First-principles data

Compound & Space group & experiment & Functional & Result \\
\hline
trigonal LaLi$_{3}$Sb$_{2}$ & P-3m1 & - & Boltzmann equation in r2SCAN & relative coherence contribution to the lattice thermal conductivity at 300 K (BTE, r2SCAN) 3.54 %; κ$_{L}$,max/κ$_{L}$,min (r2SCAN, 300 K) 1.24; smallest principal value of the lattice thermal conductivity tensor at 300 K calculated with the r²SCAN functional 3.19 W/mK; mean relative phonon linewidth at 300 K (r2SCAN) 2.7 %; isotropic average of the lattice thermal conductivity tensor at 300 K (Boltzmann transport, r2SCAN meta-GGA) 3.70 W/mK \\
tetragonal PbBe$_{2}$GeAs$_{4}$ & I-4 & - & Boltzmann equation in r2SCAN & relative coherence contribution to the lattice thermal conductivity at 300 K (BTE, r2SCAN) 0.26 %; max/min LTC anisotropy at 300 K (DFT-r2SCAN + BTE) 1.23; smallest eigenvalue of the κ$_{L}$ tensor at 300 K (r2SCAN-BTE) 16.76 W/mK; average phonon broadening relative to mode frequency at 300 K from the BTE with the r2SCAN functional 0.41 %; isotropic average of the lattice thermal conductivity tensor at 300 K (Boltzmann transport, r2SCAN meta-GGA) 19.38 W/mK \\
pre-perovskite PbTiO3 & I4/m & PbTiO3 (P4mm): thermal conductivity = 2 W/(m K) (single crystal) & Boltzmann equation in r2SCAN & relative coherence contribution to the lattice thermal conductivity at 300 K (BTE, r2SCAN) 29.00 %; max/min LTC anisotropy at 300 K (DFT-r2SCAN + BTE) 2.72; smallest eigenvalue of the κ$_{L}$ tensor at 300 K (r2SCAN-BTE) 1.10 W/mK; average phonon broadening relative to mode frequency at 300 K from the BTE with the r2SCAN functional 4.80 %; mean phonon thermal conductivity at 300 K calculated with the r2SCAN functional 1.73 W/mK \\
monoclinic GdS$_{2}$ (gadolinium disulfide) & P2$_{1}$/c & - & Boltzmann equation in r2SCAN & relative coherence contribution to the lattice thermal conductivity at 300 K (BTE, r2SCAN) 6.00 %; mean relative phonon linewidth at 300 K (r2SCAN) 1.9 % \\
rhombohedral GaSc$_{3}$O$_{6}$ & R-3 & - & Boltzmann equation in r2SCAN & relative coherence contribution to the lattice thermal conductivity at 300 K (BTE, r2SCAN) 6.36 %; max/min LTC anisotropy at 300 K (DFT-r2SCAN + BTE) 1.09; smallest eigenvalue of the κ$_{L}$ tensor at 300 K (r2SCAN-BTE) 12.03 W/mK; mean relative phonon linewidth at 300 K (r2SCAN) 1.5 %; mean phonon thermal conductivity at 300 K calculated with the r2SCAN functional 12.73 W/mK \\
rhombohedral ZnCdSeS & R3m & - & Boltzmann equation in r2SCAN & relative coherence contribution to the lattice thermal conductivity at 300 K (BTE, r2SCAN) 1.77 %; max/min LTC anisotropy at 300 K (DFT-r2SCAN + BTE) 1.07; smallest eigenvalue of the κ$_{L}$ tensor at 300 K (r2SCAN-BTE) 5.41 W/mK; average phonon broadening relative to mode frequency at 300 K from the BTE with the r2SCAN functional 3.23 %; mean phonon thermal conductivity at 300 K calculated with the r2SCAN functional 5.53 W/mK \\
monoclinic Te$_{2}$O$_{5}$ (tellurium pentoxide) & P2$_{1}$ & - & Boltzmann equation in r2SCAN+rVV10 & relative coherence contribution to the lattice thermal conductivity at 300 K (BTE, r2SCAN) 2.94 %; max/min LTC anisotropy at 300 K (DFT-r2SCAN + BTE) 3.18; smallest eigenvalue of the κ$_{L}$ tensor at 300 K (r2SCAN-BTE) 3.08 W/mK; average phonon broadening relative to mode frequency at 300 K from the BTE with the r2SCAN functional 1.49 %; isotropic average of the lattice thermal conductivity tensor at 300 K (Boltzmann transport, r2SCAN meta-GGA) 6.97 W/mK \\
HfSi2O6 & C2/c & - & Boltzmann equation in r2SCAN & relative coherence contribution to the lattice thermal conductivity at 300 K (BTE, r2SCAN) 2.71 %; max/min LTC anisotropy at 300 K (DFT-r2SCAN + BTE) 1.56; smallest eigenvalue of the κ$_{L}$ tensor at 300 K (r2SCAN-BTE) 8.83 W/mK; average phonon broadening relative to mode frequency at 300 K from the BTE with the r2SCAN functional 1.10 %; isotropic average of the lattice thermal conductivity tensor at 300 K (Boltzmann transport, r2SCAN meta-GGA) 10.77 W/mK; r²SCAN κ$_{l}$,avg at T = 300 K and grain size d = 20 nm 4.15 W/mK \\
tetragonal TbNaO$_{2}$ & I4$_{1}$/amd & - & Boltzmann equation in r2SCAN & relative coherence contribution to the lattice thermal conductivity at 300 K (BTE, r2SCAN) 4.99 %; max/min LTC anisotropy at 300 K (DFT-r2SCAN + BTE) 1.24; smallest principal value of the lattice thermal conductivity tensor at 300 K calculated with the r²SCAN functional 6.02 W/mK; average phonon broadening relative to mode frequency at 300 K from the BTE with the r2SCAN functional 2.87 %; isotropic average of the lattice thermal conductivity tensor at 300 K (Boltzmann transport, r2SCAN meta-GGA) 7.00 W/mK \\
orthorhombic MnK$_{2}$Se$_{2}$ & Ibam & - & Boltzmann equation in r2SCAN+rVV10 & relative coherence contribution to the lattice thermal conductivity at 300 K (BTE, r2SCAN) 9.26 %; average phonon broadening relative to mode frequency at 300 K from the BTE with the r2SCAN functional 2.94 % \\
monoclinic InSb$_{3}$Se$_{6}$ & P2$_{1}$/m & - & Boltzmann equation in r2SCAN+rVV10 & relative coherence contribution to the lattice thermal conductivity at 300 K (BTE, r2SCAN) 17.15 %; average phonon broadening relative to mode frequency at 300 K from the BTE with the r2SCAN functional 4.16 %; isotropic average of the lattice thermal conductivity tensor at 300 K (Boltzmann transport, r2SCAN meta-GGA) 1.04 W/mK; average lattice thermal conductivity at 300 K for a grain size of 20 nm (r2SCAN+rVV10) 0.663 W/mK \\
β-beryllia & - & BeO (P63mc): thermal conductivity = 2.2 W/(cm K) (ceramic, 99.5% BeO) & Boltzmann equation in r2SCAN & relative coherence contribution to the lattice thermal conductivity at 300 K (BTE, r2SCAN) 0.16 %; max/min LTC anisotropy at 300 K (DFT-r2SCAN + BTE) 1.84; smallest eigenvalue of the κ$_{L}$ tensor at 300 K (r2SCAN-BTE) 160.80 W/mK; average phonon broadening relative to mode frequency at 300 K from the BTE with the r2SCAN functional 0.28 %; mean phonon thermal conductivity at 300 K calculated with the r2SCAN functional 206.1 W/mK \\
LuNbN2 & Pnma & - & Boltzmann equation in r2SCAN & relative coherence contribution to the lattice thermal conductivity at 300 K (BTE, r2SCAN) 1.02 %; mean relative phonon linewidth at 300 K (r2SCAN) 0.7 % \\
chalcopyrite magnesium silicon arsenide & I-42d & - & Boltzmann equation in r2SCAN & relative coherence contribution to the lattice thermal conductivity at 300 K (BTE, r2SCAN) 1.00 %; max/min LTC anisotropy at 300 K (DFT-r2SCAN + BTE) 1.02; smallest eigenvalue of the κ$_{L}$ tensor at 300 K (r2SCAN-BTE) 20.92 W/mK; average phonon broadening relative to mode frequency at 300 K from the BTE with the r2SCAN functional 0.50 %; mean phonon thermal conductivity at 300 K calculated with the r2SCAN functional 21.1 W/mK \\
DySbTe3 & R3m & - & Boltzmann equation in r2SCAN+rVV10 & relative coherence contribution to the lattice thermal conductivity at 300 K (BTE, r2SCAN) 2.78 %; max/min LTC anisotropy at 300 K (DFT-r2SCAN + BTE) 3.10; lattice thermal conductivity along the least conductive direction at 300 K (dispersion-corrected r2SCAN) 0.952 W/mK; mean phonon Γ/ω (r2SCAN+vdW, 300 K) 1.5 %; isotropic average of the lattice thermal conductivity tensor at 300 K (Boltzmann transport, r2SCAN meta-GGA) 2.29 W/mK \\
wurtz-kesterite ZnLi$_{2}$GeSe$_{4}$ & - & - & Boltzmann equation in r2SCAN & relative coherence contribution to the lattice thermal conductivity at 300 K (BTE, r2SCAN) 2.34 %; max/min LTC anisotropy at 300 K (DFT-r2SCAN + BTE) 1.18; smallest eigenvalue of the κ$_{L}$ tensor at 300 K (r2SCAN-BTE) 3.99 W/mK; average phonon broadening relative to mode frequency at 300 K from the BTE with the r2SCAN functional 1.38 %; isotropic average of the lattice thermal conductivity tensor at 300 K (Boltzmann transport, r2SCAN meta-GGA) 4.31 W/mK; r²SCAN κ$_{l}$,avg at T = 300 K and grain size d = 20 nm 1.21 W/mK \\
orthorhombic ordered ZnTe$_{0.8}$S$_{0.2}$ & Imm2 & - & Boltzmann equation in r2SCAN & relative coherence contribution to the lattice thermal conductivity at 300 K (BTE, r2SCAN) 1.32 %; max/min LTC anisotropy at 300 K (DFT-r2SCAN + BTE) 1.24; smallest eigenvalue of the κ$_{L}$ tensor at 300 K (r2SCAN-BTE) 7.68 W/mK; average phonon broadening relative to mode frequency at 300 K from the BTE with the r2SCAN functional 1.36 %; isotropic average of the lattice thermal conductivity tensor at 300 K (Boltzmann transport, r2SCAN meta-GGA) 8.57 W/mK \\
trirutile magnesium antimonate & - & - & Boltzmann equation in r2SCAN & relative coherence contribution to the lattice thermal conductivity at 300 K (BTE, r2SCAN) 1.03 %; max/min LTC anisotropy at 300 K (DFT-r2SCAN + BTE) 1.20; smallest eigenvalue of the κ$_{L}$ tensor at 300 K (r2SCAN-BTE) 27.52 W/mK; average phonon broadening relative to mode frequency at 300 K from the BTE with the r2SCAN functional 0.71 %; isotropic average of the lattice thermal conductivity tensor at 300 K (Boltzmann transport, r2SCAN meta-GGA) 29.33 W/mK \\
tetragonal HgBeGe$_{2}$As$_{4}$ & I-4 & - & Boltzmann equation in r2SCAN & relative coherence contribution to the lattice thermal conductivity at 300 K (BTE, r2SCAN) 0.76 %; max/min LTC anisotropy at 300 K (DFT-r2SCAN + BTE) 1.29; smallest eigenvalue of the κ$_{L}$ tensor at 300 K (r2SCAN-BTE) 5.38 W/mK; average phonon broadening relative to mode frequency at 300 K from the BTE with the r2SCAN functional 0.74 %; mean phonon thermal conductivity at 300 K calculated with the r2SCAN functional 6.41 W/mK \\
In3AlP4 & P-43m & - & Boltzmann equation in r2SCAN & relative coherence contribution to the lattice thermal conductivity at 300 K (BTE, r2SCAN) 0.44 %; max/min LTC anisotropy at 300 K (DFT-r2SCAN + BTE) 1.00; smallest eigenvalue of the κ$_{L}$ tensor at 300 K (r2SCAN-BTE) 37.91 W/mK; average phonon broadening relative to mode frequency at 300 K from the BTE with the r2SCAN functional 0.54 %; mean phonon thermal conductivity at 300 K calculated with the r2SCAN functional 37.9 W/mK \\
2H-molybdenum(IV) selenide & - & thermal conductivity = 30 W/(m K) (in the basal plane, 295 K, frequency-domain magneto-optical Kerr effect) & Boltzmann equation in r2SCAN+rVV10 & relative coherence contribution to the lattice thermal conductivity at 300 K (BTE, r2SCAN) 0.08 %; max/min LTC anisotropy at 300 K (DFT-r2SCAN + BTE) 29.93; smallest eigenvalue of the κ$_{L}$ tensor at 300 K (r2SCAN-BTE) 1.64 W/mK; average phonon broadening relative to mode frequency at 300 K from the BTE with the r2SCAN functional 0.33 %; direction-averaged lattice thermal conductivity κ$_{L}$ at 300 K from dispersion-corrected r2SCAN 33.26 W/mK \\
cobaltite (cobalt arsenic sulfide) & - & - & Boltzmann equation in r2SCAN & relative coherence contribution to the lattice thermal conductivity at 300 K (BTE, r2SCAN) 0.37 %; max/min LTC anisotropy at 300 K (DFT-r2SCAN + BTE) 1.21; smallest eigenvalue of the κ$_{L}$ tensor at 300 K (r2SCAN-BTE) 26.54 W/mK; average phonon broadening relative to mode frequency at 300 K from the BTE with the r2SCAN functional 0.23 %; mean phonon thermal conductivity at 300 K calculated with the r2SCAN functional 29.38 W/mK \\
monoclinic CdCu$_{2}$SiTe$_{2}$S$_{2}$ & C2 & - & Boltzmann equation in r2SCAN & relative coherence contribution to the lattice thermal conductivity at 300 K (BTE, r2SCAN) 1.93 %; max/min LTC anisotropy at 300 K (DFT-r2SCAN + BTE) 1.12; smallest eigenvalue of the κ$_{L}$ tensor at 300 K (r2SCAN-BTE) 3.46 W/mK; average phonon broadening relative to mode frequency at 300 K from the BTE with the r2SCAN functional 2.71 %; isotropic average of the lattice thermal conductivity tensor at 300 K (Boltzmann transport, r2SCAN meta-GGA) 3.73 W/mK \\
orthorhombic SnAg$_{2}$BaS$_{4}$ & I222 & - & Boltzmann equation in r2SCAN & relative coherence contribution to the lattice thermal conductivity at 300 K (BTE, r2SCAN) 18.90 %; max/min LTC anisotropy at 300 K (DFT-r2SCAN + BTE) 1.52; smallest eigenvalue of the κ$_{L}$ tensor at 300 K (r2SCAN-BTE) 0.53 W/mK; average phonon broadening relative to mode frequency at 300 K from the BTE with the r2SCAN functional 6.98 %; isotropic average of the lattice thermal conductivity tensor at 300 K (Boltzmann transport, r2SCAN meta-GGA) 0.70 W/mK; r²SCAN κ$_{l}$,avg at T = 300 K and grain size d = 20 nm 0.415 W/mK \\
orthorhombic BaGeO$_{3}$ (barium metagermanate) & P2$_{1}$2$_{1}$2$_{1}$ & - & Boltzmann equation in r2SCAN & relative coherence contribution to the lattice thermal conductivity at 300 K (BTE, r2SCAN) 17.86 %; max/min LTC anisotropy at 300 K (DFT-r2SCAN + BTE) 1.82; smallest eigenvalue of the κ$_{L}$ tensor at 300 K (r2SCAN-BTE) 1.07 W/mK; average phonon broadening relative to mode frequency at 300 K from the BTE with the r2SCAN functional 4.26 %; mean phonon thermal conductivity at 300 K calculated with the r2SCAN functional 1.48 W/mK \\
tetragonal Sr$_{3}$SiO$_{5}$ (strontium oxyorthosilicate) & P4/ncc & - & Boltzmann equation in r2SCAN & relative coherence contribution to the lattice thermal conductivity at 300 K (BTE, r2SCAN) 28.22 %; max/min LTC anisotropy at 300 K (DFT-r2SCAN + BTE) 1.25; smallest eigenvalue of the κ$_{L}$ tensor at 300 K (r2SCAN-BTE) 1.54 W/mK; average phonon broadening relative to mode frequency at 300 K from the BTE with the r2SCAN functional 3.28 %; mean phonon thermal conductivity at 300 K calculated with the r2SCAN functional 1.8 W/mK \\
orthorhombic Zn$_{3}$K$_{2}$SiAs$_{4}$ & C222 & - & Boltzmann equation in r2SCAN & relative coherence contribution to the lattice thermal conductivity at 300 K (BTE, r2SCAN) 14.92 %; max/min LTC anisotropy at 300 K (DFT-r2SCAN + BTE) 2.93; smallest eigenvalue of the κ$_{L}$ tensor at 300 K (r2SCAN-BTE) 0.61 W/mK; average phonon broadening relative to mode frequency at 300 K from the BTE with the r2SCAN functional 3.81 %; mean phonon thermal conductivity at 300 K calculated with the r2SCAN functional 1.4 W/mK \\
orthorhombic InCuTeS & I2$_{1}$2$_{1}$2$_{1}$ & - & Boltzmann equation in r2SCAN+rVV10 & relative coherence contribution to the lattice thermal conductivity at 300 K (BTE, r2SCAN) 1.45 %; maximum-to-minimum directional phonon thermal conductivity ratio at 300 K from vdW-corrected r²SCAN 1.33; lattice thermal conductivity along the least conductive direction at 300 K (dispersion-corrected r2SCAN) 4.57 W/mK; mean phonon Γ/ω (r2SCAN+vdW, 300 K) 1.9 %; isotropic average of the lattice thermal conductivity tensor at 300 K (Boltzmann transport, r2SCAN meta-GGA) 5.48 W/mK \\
2H delafossite copper(I) aluminate & - & CuAlO2 (delafossite, R-3m): thermal conductivity = 3.5 W/(m K) (298 K) & Boltzmann equation in r2SCAN & relative coherence contribution to the lattice thermal conductivity at 300 K (BTE, r2SCAN) 0.34 %; max/min LTC anisotropy at 300 K (DFT-r2SCAN + BTE) 1.42; smallest eigenvalue of the κ$_{L}$ tensor at 300 K (r2SCAN-BTE) 55.45 W/mK; mean relative phonon linewidth at 300 K (r2SCAN) 1.4 %; isotropic average of the lattice thermal conductivity tensor at 300 K (Boltzmann transport, r2SCAN meta-GGA) 63.13 W/mK \\
tetragonal AgAlTe$_{2}$ (silver aluminium telluride) & I-42d & - & Boltzmann equation in r2SCAN & relative coherence contribution to the lattice thermal conductivity at 300 K (BTE, r2SCAN) 4.90 %; max/min LTC anisotropy at 300 K (DFT-r2SCAN + BTE) 1.05; smallest eigenvalue of the κ$_{L}$ tensor at 300 K (r2SCAN-BTE) 1.58 W/mK; average phonon broadening relative to mode frequency at 300 K from the BTE with the r2SCAN functional 2.55 %; mean phonon thermal conductivity at 300 K calculated with the r2SCAN functional 1.64 W/mK \\
orthorhombic SnCdCu$_{2}$Te$_{2}$Se$_{2}$ & Fmm2 & - & Boltzmann equation in r2SCAN+rVV10 & relative coherence contribution to the lattice thermal conductivity at 300 K (BTE, r2SCAN) 2.38 %; average phonon broadening relative to mode frequency at 300 K from the BTE with the r2SCAN functional 3.14 % \\
Ba2(CN2)F2 & P-3m1 & - & Boltzmann equation in r2SCAN & relative coherence contribution to the lattice thermal conductivity at 300 K (BTE, r2SCAN) 8.60 %; max/min LTC anisotropy at 300 K (DFT-r2SCAN + BTE) 2.04; smallest eigenvalue of the κ$_{L}$ tensor at 300 K (r2SCAN-BTE) 1.22 W/mK; average phonon broadening relative to mode frequency at 300 K from the BTE with the r2SCAN functional 5.16 %; isotropic average of the lattice thermal conductivity tensor at 300 K (Boltzmann transport, r2SCAN meta-GGA) 2.07 W/mK \\